layered perovskite TiLaLiO4 by HSE06 → a-axis lattice thermal conductivity at 300 K (BTE, HSE06) 6.92 W m-1 K-1, phononic thermal conductivity κph parallel to the crystallographic b axis at 300 K from the BTE at the HSE06 level 6.92 W m-1 K-1, HSE06 lattice thermal conductivity κ_lat in the c direction at 300 K from the phonon Boltzmann equation 4.21 W m-1 K-1, MFP below which phonons contribute 50% of κ_lat at 300 K (HSE06, BTE) 10.0 nm, average lattice thermal conductivity without isotope scattering at 300 K from the Boltzmann transport equation using HSE06 6.07 W m-1 K-1, relative contribution of four-phonon processes to the scattering of heat-carrying modes at 300 K, from the Boltzmann transport equation with HSE06 11.9 %
MoAl2O6 (space group #136) by HSE06 → a-axis lattice thermal conductivity at 300 K (BTE, HSE06) 10.40 W m-1 K-1, phononic thermal conductivity κph parallel to the crystallographic b axis at 300 K from the BTE at the HSE06 level 10.40 W m-1 K-1, HSE06 lattice thermal conductivity κ_lat in the c direction at 300 K from the phonon Boltzmann equation 8.50 W m-1 K-1, MFP below which phonons contribute 50% of κ_lat at 300 K (HSE06, BTE) 26.3 nm, average lattice thermal conductivity without isotope scattering at 300 K from the Boltzmann transport equation using HSE06 9.92 W m-1 K-1, relative contribution of four-phonon processes to the scattering of heat-carrying modes at 300 K, from the Boltzmann transport equation with HSE06 7.1 %
Hf3O3N2 (space group #63) by HSE06 → a-axis lattice thermal conductivity at 300 K (BTE, HSE06) 17.32 W m-1 K-1, phononic thermal conductivity κph parallel to the crystallographic b axis at 300 K from the BTE at the HSE06 level 12.91 W m-1 K-1, HSE06 lattice thermal conductivity κ_lat in the c direction at 300 K from the phonon Boltzmann equation 18.39 W m-1 K-1, MFP below which phonons contribute 50% of κ_lat at 300 K (HSE06, BTE) 108.4 nm, average lattice thermal conductivity without isotope scattering at 300 K from the Boltzmann transport equation using HSE06 16.27 W m-1 K-1, relative contribution of four-phonon processes to the scattering of heat-carrying modes at 300 K, from the Boltzmann transport equation with HSE06 5.0 %
α-copper(II) iodate by HSE06 (remark: without scattering by spins) → a-axis lattice thermal conductivity at 300 K (BTE, HSE06) 1.44 W m-1 K-1, phononic thermal conductivity κph parallel to the crystallographic b axis at 300 K from the BTE at the HSE06 level 0.95 W m-1 K-1, HSE06 lattice thermal conductivity κ_lat in the c direction at 300 K from the phonon Boltzmann equation 1.38 W m-1 K-1, average lattice thermal conductivity without isotope scattering at 300 K from the Boltzmann transport equation using HSE06 1.28 W m-1 K-1, κph at 300 K along the most thermally conductive direction, from the BTE at the HSE06 level 1.78 W m-1 K-1
AlScN2 (space group #26) by HSE06 → a-axis lattice thermal conductivity at 300 K (BTE, HSE06) 61.50 W m-1 K-1, phononic thermal conductivity κph parallel to the crystallographic b axis at 300 K from the BTE at the HSE06 level 40.25 W m-1 K-1, HSE06 lattice thermal conductivity κ_lat in the c direction at 300 K from the phonon Boltzmann equation 58.61 W m-1 K-1, MFP below which phonons contribute 50% of κ_lat at 300 K (HSE06, BTE) 79.5 nm, average lattice thermal conductivity without isotope scattering at 300 K from the Boltzmann transport equation using HSE06 53.51 W m-1 K-1, relative contribution of four-phonon processes to the scattering of heat-carrying modes at 300 K, from the Boltzmann transport equation with HSE06 3.0 %
alpha-zirconium oxide phosphate by HSE06 → a-axis lattice thermal conductivity at 300 K (BTE, HSE06) 4.58 W m-1 K-1, phononic thermal conductivity κph parallel to the crystallographic b axis at 300 K from the BTE at the HSE06 level 8.89 W m-1 K-1, HSE06 lattice thermal conductivity κ_lat in the c direction at 300 K from the phonon Boltzmann equation 3.46 W m-1 K-1, MFP below which phonons contribute 50% of κ_lat at 300 K (HSE06, BTE) 40.2 nm, average lattice thermal conductivity without isotope scattering at 300 K from the Boltzmann transport equation using HSE06 6.07 W m-1 K-1, relative contribution of four-phonon processes to the scattering of heat-carrying modes at 300 K, from the Boltzmann transport equation with HSE06 17.3 % [lab value: Zr2O(PO4)2 (β, Cmce): thermal conductivity = 4.01 W/(m K) (ceramic, 298 K, about 96% dense)]
In2Mg2S5 (space group #164) by HSE06+D3 → a-axis lattice thermal conductivity at 300 K (BTE, HSE06) 9.26 W m-1 K-1, phononic thermal conductivity κph parallel to the crystallographic b axis at 300 K from the BTE at the HSE06 level 9.26 W m-1 K-1, HSE06 lattice thermal conductivity κ_lat in the c direction at 300 K from the phonon Boltzmann equation 1.85 W m-1 K-1, relative contribution of four-phonon processes to the scattering of heat-carrying modes at 300 K, from the Boltzmann transport equation with HSE06 13.0 %, κph at 300 K along the most thermally conductive direction, from the BTE at the HSE06 level 9.26 W m-1 K-1, MFP below which phonons contribute 50% of κ_lat at 300 K (HSE06, BTE) 37.9 nm
germanium monoxide (space group #19) by HSE06 → a-axis lattice thermal conductivity at 300 K (BTE, HSE06) 2.71 W m-1 K-1, phononic thermal conductivity κph parallel to the crystallographic b axis at 300 K from the BTE at the HSE06 level 2.67 W m-1 K-1, HSE06 lattice thermal conductivity κ_lat in the c direction at 300 K from the phonon Boltzmann equation 2.86 W m-1 K-1, MFP below which phonons contribute 50% of κ_lat at 300 K (HSE06, BTE) 17.8 nm, average lattice thermal conductivity without isotope scattering at 300 K from the Boltzmann transport equation using HSE06 2.79 W m-1 K-1, relative contribution of four-phonon processes to the scattering of heat-carrying modes at 300 K, from the Boltzmann transport equation with HSE06 5.2 %
Cd2P3Cl (space group C2/c) by HSE06 → a-axis lattice thermal conductivity at 300 K (BTE, HSE06) 2.60 W m-1 K-1, phononic thermal conductivity κph parallel to the crystallographic b axis at 300 K from the BTE at the HSE06 level 1.82 W m-1 K-1, HSE06 lattice thermal conductivity κ_lat in the c direction at 300 K from the phonon Boltzmann equation 2.88 W m-1 K-1, MFP below which phonons contribute 50% of κ_lat at 300 K (HSE06, BTE) 53.5 nm, average lattice thermal conductivity without isotope scattering at 300 K from the Boltzmann transport equation using HSE06 2.41 W m-1 K-1, relative contribution of four-phonon processes to the scattering of heat-carrying modes at 300 K, from the Boltzmann transport equation with HSE06 20.9 %
GaInO2 (space group #166) by HSE06 (remark: without scattering by electrons, k-mesh untested; metallic, and in good metals electrons carry most of the heat; the lattice part leaves out scattering by electrons, so may be too high) → a-axis lattice thermal conductivity at 300 K (BTE, HSE06) 20.80 W m-1 K-1, phononic thermal conductivity κph parallel to the crystallographic b axis at 300 K from the BTE at the HSE06 level 20.80 W m-1 K-1, HSE06 lattice thermal conductivity κ_lat in the c direction at 300 K from the phonon Boltzmann equation 12.12 W m-1 K-1, average lattice thermal conductivity without isotope scattering at 300 K from the Boltzmann transport equation using HSE06 18.00 W m-1 K-1, κph at 300 K along the most thermally conductive direction, from the BTE at the HSE06 level 20.80 W m-1 K-1
HfGd2O5 (space group #63) by HSE06 (remark: without scattering by spins) → a-axis lattice thermal conductivity at 300 K (BTE, HSE06) 10.18 W m-1 K-1, phononic thermal conductivity κph parallel to the crystallographic b axis at 300 K from the BTE at the HSE06 level 7.15 W m-1 K-1, HSE06 lattice thermal conductivity κ_lat in the c direction at 300 K from the phonon Boltzmann equation 11.83 W m-1 K-1, average lattice thermal conductivity without isotope scattering at 300 K from the Boltzmann transport equation using HSE06 9.76 W m-1 K-1, κph at 300 K along the most thermally conductive direction, from the BTE at the HSE06 level 11.83 W m-1 K-1
Mg3CdO4 (space group Pmn21) by HSE06 → a-axis lattice thermal conductivity at 300 K (BTE, HSE06) 21.89 W m-1 K-1, phononic thermal conductivity κph parallel to the crystallographic b axis at 300 K from the BTE at the HSE06 level 20.47 W m-1 K-1, HSE06 lattice thermal conductivity κ_lat in the c direction at 300 K from the phonon Boltzmann equation 25.71 W m-1 K-1, MFP below which phonons contribute 50% of κ_lat at 300 K (HSE06, BTE) 245.6 nm, average lattice thermal conductivity without isotope scattering at 300 K from the Boltzmann transport equation using HSE06 23.59 W m-1 K-1, relative contribution of four-phonon processes to the scattering of heat-carrying modes at 300 K, from the Boltzmann transport equation with HSE06 5.1 %
CdBa2S3 (space group #62) by HSE06 → a-axis lattice thermal conductivity at 300 K (BTE, HSE06) 1.25 W m-1 K-1, phononic thermal conductivity κph parallel to the crystallographic b axis at 300 K from the BTE at the HSE06 level 1.90 W m-1 K-1, HSE06 lattice thermal conductivity κ_lat in the c direction at 300 K from the phonon Boltzmann equation 1.00 W m-1 K-1, MFP below which phonons contribute 50% of κ_lat at 300 K (HSE06, BTE) 20.8 nm, average lattice thermal conductivity without isotope scattering at 300 K from the Boltzmann transport equation using HSE06 1.39 W m-1 K-1, relative contribution of four-phonon processes to the scattering of heat-carrying modes at 300 K, from the Boltzmann transport equation with HSE06 8.5 %
Li8TaNb7O24 (space group R3) by HSE06 → a-axis lattice thermal conductivity at 300 K (BTE, HSE06) 3.14 W m-1 K-1, phononic thermal conductivity κph parallel to the crystallographic b axis at 300 K from the BTE at the HSE06 level 3.14 W m-1 K-1, HSE06 lattice thermal conductivity κ_lat in the c direction at 300 K from the phonon Boltzmann equation 3.83 W m-1 K-1, MFP below which phonons contribute 50% of κ_lat at 300 K (HSE06, BTE) 15.2 nm, average lattice thermal conductivity without isotope scattering at 300 K from the Boltzmann transport equation using HSE06 3.38 W m-1 K-1, relative contribution of four-phonon processes to the scattering of heat-carrying modes at 300 K, from the Boltzmann transport equation with HSE06 6.0 %
Cd2MgTe3 (space group #9) by HSE06 → a-axis lattice thermal conductivity at 300 K (BTE, HSE06) 4.81 W m-1 K-1, phononic thermal conductivity κph parallel to the crystallographic b axis at 300 K from the BTE at the HSE06 level 4.39 W m-1 K-1, HSE06 lattice thermal conductivity κ_lat in the c direction at 300 K from the phonon Boltzmann equation 4.83 W m-1 K-1, MFP below which phonons contribute 50% of κ_lat at 300 K (HSE06, BTE) 214.5 nm, average lattice thermal conductivity without isotope scattering at 300 K from the Boltzmann transport equation using HSE06 4.70 W m-1 K-1, relative contribution of four-phonon processes to the scattering of heat-carrying modes at 300 K, from the Boltzmann transport equation with HSE06 19.0 %
CuCdAlTe3 (space group Cm) by HSE06 → a-axis lattice thermal conductivity at 300 K (BTE, HSE06) 4.76 W m-1 K-1, phononic thermal conductivity κph parallel to the crystallographic b axis at 300 K from the BTE at the HSE06 level 5.81 W m-1 K-1, HSE06 lattice thermal conductivity κ_lat in the c direction at 300 K from the phonon Boltzmann equation 4.87 W m-1 K-1, MFP below which phonons contribute 50% of κ_lat at 300 K (HSE06, BTE) 135.0 nm, average lattice thermal conductivity without isotope scattering at 300 K from the Boltzmann transport equation using HSE06 5.22 W m-1 K-1, relative contribution of four-phonon processes to the scattering of heat-carrying modes at 300 K, from the Boltzmann transport equation with HSE06 16.0 %
beta-NaFeO2-type magnesium tin nitride by HSE06 → a-axis lattice thermal conductivity at 300 K (BTE, HSE06) 45.35 W m-1 K-1, phononic thermal conductivity κph parallel to the crystallographic b axis at 300 K from the BTE at the HSE06 level 45.38 W m-1 K-1, HSE06 lattice thermal conductivity κ_lat in the c direction at 300 K from the phonon Boltzmann equation 47.57 W m-1 K-1, MFP below which phonons contribute 50% of κ_lat at 300 K (HSE06, BTE) 403.2 nm, average lattice thermal conductivity without isotope scattering at 300 K from the Boltzmann transport equation using HSE06 50.70 W m-1 K-1, relative contribution of four-phonon processes to the scattering of heat-carrying modes at 300 K, from the Boltzmann transport equation with HSE06 2.4 %
TaLaCa2O6 (space group #7) by HSE06 → a-axis lattice thermal conductivity at 300 K (BTE, HSE06) 1.63 W m-1 K-1, phononic thermal conductivity κph parallel to the crystallographic b axis at 300 K from the BTE at the HSE06 level 1.57 W m-1 K-1, HSE06 lattice thermal conductivity κ_lat in the c direction at 300 K from the phonon Boltzmann equation 1.65 W m-1 K-1, MFP below which phonons contribute 50% of κ_lat at 300 K (HSE06, BTE) 19.7 nm, average lattice thermal conductivity without isotope scattering at 300 K from the Boltzmann transport equation using HSE06 1.62 W m-1 K-1, relative contribution of four-phonon processes to the scattering of heat-carrying modes at 300 K, from the Boltzmann transport equation with HSE06 22.0 %
AlSiCN (space group #156) by HSE06 → a-axis lattice thermal conductivity at 300 K (BTE, HSE06) 350.25 W m-1 K-1, phononic thermal conductivity κph parallel to the crystallographic b axis at 300 K from the BTE at the HSE06 level 350.25 W m-1 K-1, HSE06 lattice thermal conductivity κ_lat in the c direction at 300 K from the phonon Boltzmann equation 240.47 W m-1 K-1, MFP below which phonons contribute 50% of κ_lat at 300 K (HSE06, BTE) 495.1 nm, average lattice thermal conductivity without isotope scattering at 300 K from the Boltzmann transport equation using HSE06 321.91 W m-1 K-1, relative contribution of four-phonon processes to the scattering of heat-carrying modes at 300 K, from the Boltzmann transport equation with HSE06 1.6 %
monoclinic zirconia (space group #14) by HSE06 → a-axis lattice thermal conductivity at 300 K (BTE, HSE06) 10.37 W m-1 K-1, phononic thermal conductivity κph parallel to the crystallographic b axis at 300 K from the BTE at the HSE06 level 10.76 W m-1 K-1, HSE06 lattice thermal conductivity κ_lat in the c direction at 300 K from the phonon Boltzmann equation 9.29 W m-1 K-1, MFP below which phonons contribute 50% of κ_lat at 300 K (HSE06, BTE) 24.8 nm, average lattice thermal conductivity without isotope scattering at 300 K from the Boltzmann transport equation using HSE06 10.31 W m-1 K-1, relative contribution of four-phonon processes to the scattering of heat-carrying modes at 300 K, from the Boltzmann transport equation with HSE06 4.0 % [lab value: thermal conductivity = 7.1 W/(m K) (monoclinic, ceramic, 298 K), thermal conductivity = 7.1 W/(m K) (monoclinic, ceramic, 298 K, undoped)]
BiSbSeBr (space group R-3m) by HSE06+D3 (remark: k-mesh untested) → a-axis lattice thermal conductivity at 300 K (BTE, HSE06) 3.31 W m-1 K-1, phononic thermal conductivity κph parallel to the crystallographic b axis at 300 K from the BTE at the HSE06 level 3.31 W m-1 K-1, HSE06 lattice thermal conductivity κ_lat in the c direction at 300 K from the phonon Boltzmann equation 0.56 W m-1 K-1, κph at 300 K along the most thermally conductive direction, from the BTE at the HSE06 level 3.31 W m-1 K-1, average lattice thermal conductivity without isotope scattering at 300 K from the Boltzmann transport equation using HSE06 2.42 W m-1 K-1
ZrVO4 (space group P2/c) by HSE06 (remark: without scattering by spins) → a-axis lattice thermal conductivity at 300 K (BTE, HSE06) 8.98 W m-1 K-1, phononic thermal conductivity κph parallel to the crystallographic b axis at 300 K from the BTE at the HSE06 level 5.75 W m-1 K-1, HSE06 lattice thermal conductivity κ_lat in the c direction at 300 K from the phonon Boltzmann equation 10.05 W m-1 K-1, average lattice thermal conductivity without isotope scattering at 300 K from the Boltzmann transport equation using HSE06 8.35 W m-1 K-1, κph at 300 K along the most thermally conductive direction, from the BTE at the HSE06 level 10.23 W m-1 K-1
La2W3O12 (space group C2/c) by HSE06 → a-axis lattice thermal conductivity at 300 K (BTE, HSE06) 2.08 W m-1 K-1, phononic thermal conductivity κph parallel to the crystallographic b axis at 300 K from the BTE at the HSE06 level 1.70 W m-1 K-1, HSE06 lattice thermal conductivity κ_lat in the c direction at 300 K from the phonon Boltzmann equation 1.72 W m-1 K-1, MFP below which phonons contribute 50% of κ_lat at 300 K (HSE06, BTE) 17.9 nm, average lattice thermal conductivity without isotope scattering at 300 K from the Boltzmann transport equation using HSE06 1.83 W m-1 K-1, relative contribution of four-phonon processes to the scattering of heat-carrying modes at 300 K, from the Boltzmann transport equation with HSE06 10.5 %
YInN2 (space group Pmma) by HSE06 → a-axis lattice thermal conductivity at 300 K (BTE, HSE06) 24.49 W m-1 K-1, phononic thermal conductivity κph parallel to the crystallographic b axis at 300 K from the BTE at the HSE06 level 15.40 W m-1 K-1, HSE06 lattice thermal conductivity κ_lat in the c direction at 300 K from the phonon Boltzmann equation 11.88 W m-1 K-1, MFP below which phonons contribute 50% of κ_lat at 300 K (HSE06, BTE) 104.0 nm, average lattice thermal conductivity without isotope scattering at 300 K from the Boltzmann transport equation using HSE06 17.28 W m-1 K-1, relative contribution of four-phonon processes to the scattering of heat-carrying modes at 300 K, from the Boltzmann transport equation with HSE06 10.0 %
CaSr5O6 (space group #12) by HSE06 → a-axis lattice thermal conductivity at 300 K (BTE, HSE06) 6.32 W m-1 K-1, phononic thermal conductivity κph parallel to the crystallographic b axis at 300 K from the BTE at the HSE06 level 5.48 W m-1 K-1, HSE06 lattice thermal conductivity κ_lat in the c direction at 300 K from the phonon Boltzmann equation 6.06 W m-1 K-1, MFP below which phonons contribute 50% of κ_lat at 300 K (HSE06, BTE) 51.9 nm, average lattice thermal conductivity without isotope scattering at 300 K from the Boltzmann transport equation using HSE06 5.85 W m-1 K-1, relative contribution of four-phonon processes to the scattering of heat-carrying modes at 300 K, from the Boltzmann transport equation with HSE06 8.6 %
In4AsP3 (space group #38) by HSE06 → a-axis lattice thermal conductivity at 300 K (BTE, HSE06) 43.62 W m-1 K-1, phononic thermal conductivity κph parallel to the crystallographic b axis at 300 K from the BTE at the HSE06 level 37.78 W m-1 K-1, HSE06 lattice thermal conductivity κ_lat in the c direction at 300 K from the phonon Boltzmann equation 39.89 W m-1 K-1, MFP below which phonons contribute 50% of κ_lat at 300 K (HSE06, BTE) 746.0 nm, average lattice thermal conductivity without isotope scattering at 300 K from the Boltzmann transport equation using HSE06 40.58 W m-1 K-1, relative contribution of four-phonon processes to the scattering of heat-carrying modes at 300 K, from the Boltzmann transport equation with HSE06 25.6 %
FeO (space group C2/c) by HSE06 (remark: without scattering by spins) → a-axis lattice thermal conductivity at 300 K (BTE, HSE06) 8.09 W m-1 K-1, phononic thermal conductivity κph parallel to the crystallographic b axis at 300 K from the BTE at the HSE06 level 8.96 W m-1 K-1, HSE06 lattice thermal conductivity κ_lat in the c direction at 300 K from the phonon Boltzmann equation 6.37 W m-1 K-1, average lattice thermal conductivity without isotope scattering at 300 K from the Boltzmann transport equation using HSE06 8.17 W m-1 K-1, κph at 300 K along the most thermally conductive direction, from the BTE at the HSE06 level 9.40 W m-1 K-1 [lab value: FeO (Fm-3m): thermal conductivity = 2.3 W/(m K) (polycrystal, 298 K, laser flash)]
HgBeS2 (space group I-42d) by HSE06 → a-axis lattice thermal conductivity at 300 K (BTE, HSE06) 2.89 W m-1 K-1, phononic thermal conductivity κph parallel to the crystallographic b axis at 300 K from the BTE at the HSE06 level 2.89 W m-1 K-1, HSE06 lattice thermal conductivity κ_lat in the c direction at 300 K from the phonon Boltzmann equation 2.34 W m-1 K-1, MFP below which phonons contribute 50% of κ_lat at 300 K (HSE06, BTE) 44.1 nm, average lattice thermal conductivity without isotope scattering at 300 K from the Boltzmann transport equation using HSE06 2.72 W m-1 K-1, relative contribution of four-phonon processes to the scattering of heat-carrying modes at 300 K, from the Boltzmann transport equation with HSE06 20.1 %
CuCd2InS4 (space group I-42m) by HSE06 → a-axis lattice thermal conductivity at 300 K (BTE, HSE06) 7.68 W m-1 K-1, phononic thermal conductivity κph parallel to the crystallographic b axis at 300 K from the BTE at the HSE06 level 7.68 W m-1 K-1, HSE06 lattice thermal conductivity κ_lat in the c direction at 300 K from the phonon Boltzmann equation 8.41 W m-1 K-1, MFP below which phonons contribute 50% of κ_lat at 300 K (HSE06, BTE) 198.0 nm, average lattice thermal conductivity without isotope scattering at 300 K from the Boltzmann transport equation using HSE06 8.00 W m-1 K-1, relative contribution of four-phonon processes to the scattering of heat-carrying modes at 300 K, from the Boltzmann transport equation with HSE06 21.1 %
8H-zinc sulfide by HSE06 → a-axis lattice thermal conductivity at 300 K (BTE, HSE06) 31.45 W m-1 K-1, phononic thermal conductivity κph parallel to the crystallographic b axis at 300 K from the BTE at the HSE06 level 31.45 W m-1 K-1, HSE06 lattice thermal conductivity κ_lat in the c direction at 300 K from the phonon Boltzmann equation 23.27 W m-1 K-1, MFP below which phonons contribute 50% of κ_lat at 300 K (HSE06, BTE) 326.2 nm, average lattice thermal conductivity without isotope scattering at 300 K from the Boltzmann transport equation using HSE06 31.27 W m-1 K-1, relative contribution of four-phonon processes to the scattering of heat-carrying modes at 300 K, from the Boltzmann transport equation with HSE06 16.3 % [lab value: ZnS (sphalerite, F-43m): thermal conductivity = 26.6 W/(m K) (single crystal, 273 K); ZnS (wurtzite, P63mc): thermal conductivity = 27 W/(m K) (in the basal plane)]
chalcopyrite ZnSiP2 (space group I-42d) by HSE06 → a-axis lattice thermal conductivity at 300 K (BTE, HSE06) 27.21 W m-1 K-1, phononic thermal conductivity κph parallel to the crystallographic b axis at 300 K from the BTE at the HSE06 level 27.21 W m-1 K-1, HSE06 lattice thermal conductivity κ_lat in the c direction at 300 K from the phonon Boltzmann equation 27.99 W m-1 K-1, MFP below which phonons contribute 50% of κ_lat at 300 K (HSE06, BTE) 518.9 nm, average lattice thermal conductivity without isotope scattering at 300 K from the Boltzmann transport equation using HSE06 28.47 W m-1 K-1, relative contribution of four-phonon processes to the scattering of heat-carrying modes at 300 K, from the Boltzmann transport equation with HSE06 6.0 %
Gd2WO6 (space group P212121) by HSE06 (remark: without scattering by spins) → a-axis lattice thermal conductivity at 300 K (BTE, HSE06) 2.95 W m-1 K-1, phononic thermal conductivity κph parallel to the crystallographic b axis at 300 K from the BTE at the HSE06 level 3.01 W m-1 K-1, HSE06 lattice thermal conductivity κ_lat in the c direction at 300 K from the phonon Boltzmann equation 3.01 W m-1 K-1, average lattice thermal conductivity without isotope scattering at 300 K from the Boltzmann transport equation using HSE06 3.00 W m-1 K-1, κph at 300 K along the most thermally conductive direction, from the BTE at the HSE06 level 3.01 W m-1 K-1